PbMg4SeTe4 (I4/mmm) by HLE17 → calculated band-gap energy 1.05 eV
CuAsS (Pmn2_1, no. 31) by HSE06 hybrid DFT (remark: doubtful: it includes the strain energy of another functional's geometry) → enthalpy of formation -0.04 eV atom⁻¹ [experimental value: CuAsS (Pnma): formation enthalpy -64.11 kJ/mol (298 K, EMF with Cu+ solid electrolyte)]
Ba6S5Te (C2/m, no. 12), shear strain of +6.75% between the [001] and [010] directions by RS-DDH+SOC → calculated lowest direct bandgap 3.252 eV
KAsF4 (C2, no. 5), (001) plane strained biaxially by -0.75% by r2SCAN meta-GGA (remark: doubtful: two programs disagree under PBEsol) → lattice parameter a 7.777 Å, smallest first-neighbour distance of arsenic 1.762 Å
KLiMgTe2 (I-4m2, no. 119) by WC → V/N 30.2 A^3/atom
CaMn2Sn2 (I4/mmm) by DFT (PBEsol) → density ρ 5.957 g/cc, ⟨d_NN⟩ 2.772 Å, lattice parameter a 4.301 Å, c-axis length 11.67 Å, mean distance between the calcium site and the 16 closest atoms 3.489 Å
Heusler ZrPd2Al (Fm-3m) by HSE06 hybrid DFT → enthalpy of formation -0.96 eV atom⁻¹
AgMn2InTe4 (I-42m, no. 121), (001) plane strained biaxially by +1.5% by MACE-MPA-0+D3(BJ) (machine-learned potential) → strain energy 1.307 meV/atom, average in-plane stress (tensile positive) 0.419 GPa
ordered Sc0.5In0.25Al0.25N (R-3m, no. 166), (0001) plane strained biaxially by -0.75% by DFT (PBEsol) → lowest ω_opt(Γ) (< 0 if imaginary) 120.0 cm⁻¹, average lattice thermal conductivity at 300 K 10.65 W/(m K), 300 K lattice thermal conductivity (LTC) transverse to the c axis 12.61 W/(m K), lattice thermal conductivity parallel to c (300 K) 6.740 W/(m K), isotopically pure lattice thermal conductivity κ_pure at 300 K, averaged over x, y and z 10.66 W/(m K)
pyrochlore Y2Hf2O7 (Fd-3m) by DFT (PBEsol) → V/N 12.8 A^3/atom
ordered In0.8Al0.2Sb0.6P0.4 (Cm, no. 8) by PET-OMAD-S (machine-learned potential) → enthalpy of formation -0.13 eV atom⁻¹
TiWCu (P4/nmm, no. 129) by DFT (PBEsol) → ab-plane ρ × λ 9.595 10⁻¹⁶ Ω m², c-axis resistivity–mean free path product 16.83 10⁻¹⁶ Ω m², ν_H 0.298, longitudinal wave velocity of the polycrystalline aggregate 5.297 km s⁻¹, S-wave velocity of the polycrystalline material 2.841 km s⁻¹, Debye characteristic temperature from elastic data 389.0 K
HfSnSe2Te2 (P-3m1), -3.6% uniaxial strain along [0001], other dimensions held by r²SCAN+D3(BJ) → lowest ω_opt(Γ) (< 0 if imaginary) 27.47 cm⁻¹
Ga5AlN2P4 (P3m1), +1.6% biaxial strain in the (11-20) plane by PET-OMat-S+D3(BJ) (machine-learned potential) → lowest ω_opt(Γ) (< 0 if imaginary) 48.89 cm⁻¹
TaNb3N4 (Cmm2) by r²SCAN+D3(BJ) → calculated band-gap energy 0.00 eV
InSiS3 (C2/m) by r²SCAN+D3(BJ) → CBM effective mass 0.56 m_0
BeHgS2 (P-4m2, no. 115), under uniaxial strain of -2.25% in the [001] direction, other dimensions fixed by DD-RSH-CAM → calculated lowest direct bandgap 2.413 eV
Zr6Ti4CuAg (I4/mmm, no. 139) by DFT (PBEsol) → V/N 19.0 A^3/atom
Zr6AuSn (Pm-3, no. 200) by N12 → enthalpy of formation -0.39 eV atom⁻¹
KBr2 (C2/m), +4.5% biaxial strain in the (100) plane, other dimensions held by DFT (PBEsol) → strain energy 11.11 meV/atom, average in-plane stress (tensile positive) 0.911 GPa
SbSI (antimony sulfoiodide) (C2/m, no. 12) by vdW-DF3-opt2 → V/N 30.1 A^3/atom [experimental value: SbSI (Pnma): volume 29.49 Å³/atom (diffraction)]
Sc3Ru2Rh (P-3m1) by PET-OMAD-S (machine-learned potential) → G_VRH 59.70 GPa, Hill-averaged Young's modulus 156.8 GPa, largest normal-mode wavenumber at the simulation cell's Brillouin-zone center 254.5 cm⁻¹, ΔH_mix relative to ScRh (Pm-3m) and ScRu (Pm-3m) -26.72 meV/atom, ν_H 0.314, longitudinal wave velocity of the polycrystalline aggregate 5.360 km s⁻¹
Ca2YCu3 (P4/mmm) by optB88-vdW → V/N 21.6 A^3/atom
ordered Al0.5In0.5P0.5As0.25Sb0.25 (P1, no. 1) by PBEsol+D3 (remark: doubtful: it includes the strain energy of another functional's geometry) → ΔH_mix relative to In4P2AsSb (I-4) and Al4P2AsSb (I-4) -4.296 meV/atom
VMo2S4 (C2/m, no. 12) by DFT (PBEsol) (remark: not the ground state) → D(E) averaged from about 0.4 eV below to about 0.4 eV above E_F 0.589 states/eV per atom, spin polarization near the Fermi level -4.35 %, maximum site-projected spin moment 1.180 μ_B
V4Fe3Co3Al2 (I4/mmm, no. 139) by AM05 → calculated band-gap energy 0.00 eV
SrAg2Al3 (P6/mmm, no. 191) by DFT-LDA → V/N 19.2 A^3/atom
ScZr3C (Pm-3m, no. 221) by DFT (PBEsol) (remark: without LO-TO splitting) → top zone-centre optical mode 524 cm⁻¹
Cu3N (copper nitride) (Pm-3m, no. 221), ε_[111] = +3%, uniaxial by AM05 → V/N 13.5 A^3/atom [experimental value: unstrained Cu3N (Pm-3m): volume 13.87 Å³/atom (diffraction)]
ZnWN2 (P6_3/mmc, no. 194), (10-10) plane strained biaxially by -1.5% by DFT (PBEsol) → V/N 9.6 A^3/atom
La2HfO5 (Cmcm, no. 63) by r2SCAN meta-GGA → enthalpy of formation -3.69 eV atom⁻¹
hexagonal magnesium diboride by BLYP → calculated band-gap energy 0.00 eV [experimental value: band gap 0 eV (a metal, no gap)]